We ran CHGNet 0.3.0 (machine-learned potential) on GaFeO₃ (R32) ((112̄0) in-plane biaxial strain of +2.4%) (remark: not the ground state) and found that its energy difference ΔE with respect to the unstrained lattice is 7.420 meV/atom and its mean in-plane stress σ∥ (positive = tensile) is 4.724 GPa.
When VSnS4 (P2/m) (-1.5% biaxial strain in the (100) plane) is calculated with PBE+D3(BJ) (remark: not the ground state), the net spin moment is 0.00 μ_B/atom.
When wurtzite ZnS (P63mc) is calculated with PET-MAD-S 1.6 (machine-learned potential), the volume per atom is 19.6 Å³ per atom. When it is measured, the volume is 19.81 Å³/atom (diffraction).
We ran GGA-PBE on In₂Ga₃AlN₆ (Cm) ((100) in-plane biaxial strain of +2.4%) and found that its longest N–neighbour distance in the first coordination sphere is 2.213 Å and its εzz (z normal to the (100) plane) is -1.825 %.
We ran GGA-PBEsol on tetragonal ZrO₂ and found that its lowest ω_opt(Γ) (< 0 if imaginary) is 117.5 cm-1, its average ε∞ is 5.594, its zero-frequency electronic refractive index (directional average) is 2.365 and its signed birefringence (nε − nω) is -0.126. In experiments on it, the electronic permittivity is 4.9 (tetragonal, orientation average). In experiments on ZrO2 (baddeleyite, P21/c), the size of the birefringence is 0.07 (greatest minus least index). In experiments on ZrO2 (tetragonal, P42/nmc), the refractive index is 2.05 (film, visible region, approximate).
When alpha-SnS ((100) in-plane biaxial strain of -3%) is calculated with rev-vdW-DF2, the energy difference ΔE with respect to the unstrained lattice is 13.64 meV/atom and the mean in-plane stress σ∥ (positive = tensile) is -3.084 GPa.
When Hg₂CdSeTe₂ (I4̄m2) is calculated with Stillinger-Weber (force field), the C44 is 20.94 GPa.
When Mg₃ScGaO₆ (R3m) (shear strain of +1.5% between the [11̄00] and [0001] directions) is calculated with GGA-PBEsol, the mean nearest-neighbour distance is 1.966 Å, the shortest Ga–X distance (X in the first shell) is 1.900 Å and the longest Ga–neighbour distance in the first coordination sphere is 1.956 Å.
When 3R-MoSe₂ ((0001) in-plane biaxial strain of -2%) is calculated with GFN1-xTB (tight binding) (remark: doubtful: it relaxed to a cell whose proportions differ from the given one's by over 8%), the computed band-gap energy is 1.11 eV. Experiment gives MoSe2 (R3m) an optical gap of 1.54 eV (nanostructure, 1 layer, photoluminescence).
We ran r2SCAN+D3(BJ) on trigonal Te (P3221) (+0.8% biaxial strain in the (0001) plane) and found that its energy difference ΔE with respect to the unstrained lattice is 0.289 meV/atom and its mean in-plane stress σ∥ (positive = tensile) is 0.194 GPa.
When a nanosheet of GdYBr₆ is calculated with HSE06 hybrid DFT, the computed band-gap energy is 5.38 eV.
When In₂GaSeS₃ (P3m1) (external pressure of 6 GPa) is calculated with PBE+D3(BJ), the near-Fermi-level density of states (DOS, window half-width ≈ 0.2 eV) is 0.457 states/eV per atom.
When SnGeN₂ (Ima2) ((010) in-plane biaxial strain of -1.5%) is calculated with GGA-PBE, the longest N–neighbour distance in the first coordination sphere is 1.912 Å and the εzz (z normal to the (010) plane) is 0.916 %.
When Hf₂ZrSSe₅ (P3m1) ((0001) in-plane biaxial strain of -1.6%) is calculated with DFT-LDA, the volume per atom is 22.4 Å³ per atom.
When Ag2CuSn (P3m1) is calculated with PBE+rVV10L (remark: doubtful: it includes the strain energy of another functional's geometry), the ΔHf is 0.15 eV per atom.
We ran rev-vdW-DF2 on Sc₂Ge₂Se₅ (P3̄m1) and found that its electron effective mass m* is 0.24 m_e.
We ran r2SCAN+rVV10 on Pb₃SO₆ (Cmcm) and found that its lattice parameter along the a axis is 10.25 Å, its cell length b is 11.63 Å, its unit-cell edge length c is 5.873 Å, its ρ is 7.113 g/cm^3 and its mean nearest-neighbour distance is 1.877 Å. In the lab, Pb3SO6 (β, monoclinic, P21/m) shows a density of 7.59 g/cm³.
When Cs2NaAuCl6 (I4/mmm) (-1.2% biaxial strain in the (110) plane) is calculated with GGA-PBEsol, the computed band-gap energy is 0.91 eV.
We ran GGA-PBEsol on B2 RuSi (at the lattice parameters of RuAl) (remark: doubtful) and found that its near-Fermi-level density of states (DOS, window half-width ≈ 0.2 eV) is 0.145 states/eV per atom.
When TiMoGe₂Si₂ (C2) is calculated with GGA-PBEsol, the lattice parameter along the a axis is 4.760 Å, the cell length b is 8.371 Å, the unit-cell edge length c is 4.926 Å, the ρ is 6.655 g/cm^3, the mean nearest-neighbour distance is 2.548 Å and the conventional-cell β is 118.6 deg.
When Ba₄ScSbTa₂O₁₂ (P4/mmm) (uniaxial [110] strain of +1%) is calculated with SevenNet-0 (machine-learned potential), the energy difference ΔE with respect to the unstrained lattice is 0.957 meV/atom and the uniaxial stress σ (positive in tension) is 2.019 GPa.
When SnMgO₂ (P4mm) is calculated with optB88-vdW (remark: doubtful), the harmonic mean of the directional hole effective masses is 1.742 m_e.
We ran GGA-PBEsol on Ba₂BiTaS₆ (Fm3̄m) and found that its harmonic mean of the directional hole effective masses is 0.594 m_e.
When Li₂CoMn₃O₈ (R3̄m) is calculated with GGA-PBE, the net spin moment is 0.57 μ_B/atom.